Computed values

When Co1 Si1 V6 in Pm-3, No. 200 is calculated with DFT-r2SCAN, the volume is 12.6 Å³ per atom.
When Ga1 O3 Sc1 in R-3, No. 148 is calculated with HSE06+D3, the volume is 10.4 Å³ per atom.
When 2H-molybdenum disulfide is calculated with vdW-DF-cx, the volume is 17.6 Å³ per atom. Measurements on it find a volume of 17.86 Å³/atom (diffraction).
When CsTi9Sn3Bi4 in P-6m2 is calculated with r2SCAN+rVV10, the volume is 24.5 Å³ per atom.
When AuSb16F47 in Cm is calculated with optB86b-vdW, the volume is 16.4 Å³ per atom.
We ran r2SCAN+rVV10 on CsPt4Cd2In5 in P4/nmm and found that its volume is 23.4 Å³ per atom.
We ran DFT-HSE06 on Ag2 Ba5 F5 Li3 Te5 in P-4m2, No. 115 and found that its volume is 25.0 Å³ per atom.
When Bi1 Br1 Sr2 in I4_1/amd, No. 141 is calculated with r2SCAN+rVV10, the volume is 36.6 Å³ per atom.
We ran r2SCAN+rVV10 on Al15 S16 Te8 V1 in Pc, No. 7 and found that its volume is 25.2 Å³ per atom.
When NiPt2Bi3 in P63/mmc is calculated with DFT-r2SCAN, the volume is 21.8 Å³ per atom.
When Ir2 Os1 in Cmcm, No. 63 is calculated with DFT-r2SCAN, the volume is 14.2 Å³ per atom.
When Bi1 Fe1 O12 Sb2 Sr2 in P312, No. 149 is calculated with DFT-r2SCAN, the volume is 14.4 Å³ per atom.
We ran r2SCAN+rVV10 on RbAgSiTe3 in C2/m and found that its volume is 35.9 Å³ per atom.
We ran DFT-r2SCAN on Pt6 Sn1 Zr1 in Fm-3m, No. 225 and found that its volume is 16.3 Å³ per atom.
When ZrSiO in Cmcm is calculated with DFT-r2SCAN, the volume is 14.4 Å³ per atom.
We ran r2SCAN+U on Cu3 K1 Lu1 Ni3 O28 P8 in P2, No. 3 and found that its volume is 11.2 Å³ per atom.
We ran r2SCAN+rVV10 on Pt7 Te1 in I4/mmm, No. 139 and found that its volume is 17.3 Å³ per atom.
We ran DFT-r2SCAN on Sr2Ti2Sb2OF2 in I4/mmm and found that its volume is 19.8 Å³ per atom.
When PaCo2Zn in P63/mmc is calculated with DFT-r2SCAN, the volume is 15.5 Å³ per atom.
When Ba1 Ga4 O7 in P-31c, No. 163 is calculated with DFT-r2SCAN, the volume is 12.8 Å³ per atom.
When Ta11Pd20Hg8 in Pmmn is calculated with r2SCAN+rVV10, the volume is 17.2 Å³ per atom.
When Ge2 Sb1 Te1 Zr2 in P4mm, No. 99 is calculated with DFT-r2SCAN, the volume is 21.5 Å³ per atom.
We ran DFT-r2SCAN on Ni2Zn3Sn2 in P63/mmc and found that its volume is 17.4 Å³ per atom.
We ran DFT-PBEsol on Au9 Ga24 La4 in C2/m, No. 12 and found that its volume is 18.8 Å³ per atom.
We ran DFT-HSE06 on indium titanate in Cmcm, No. 63 and found that its volume is 13.2 Å³ per atom.
We ran r2SCAN+U on MgAl8V3O16 in P1 and found that its volume is 9.6 Å³ per atom.
We ran DFT-r2SCAN on C2 Sb2 Zr3 in R-3m, No. 166 and found that its volume is 19.7 Å³ per atom.
We ran DFT-r2SCAN on La1 Pd5 Sb1 in R-3, No. 148 and found that its volume is 18.6 Å³ per atom.
We ran DFT-r2SCAN on Ga1 Gd1 Mg11 O36 Si11 in Pm, No. 6 and found that its volume is 8.4 Å³ per atom.
When Al6 Cr1 Mo2 Si2 V1 in P1, No. 1 is calculated with DFT-r2SCAN, the volume is 14.6 Å³ per atom.
When Pb5Tc2O12 in C2/c is calculated with DFT-r2SCAN, the volume is 20.4 Å³ per atom.
When Nb1 Pt6 S8 Se9 Te3 V3 in P3, No. 143 is calculated with DFT-r2SCAN, the volume is 23.1 Å³ per atom.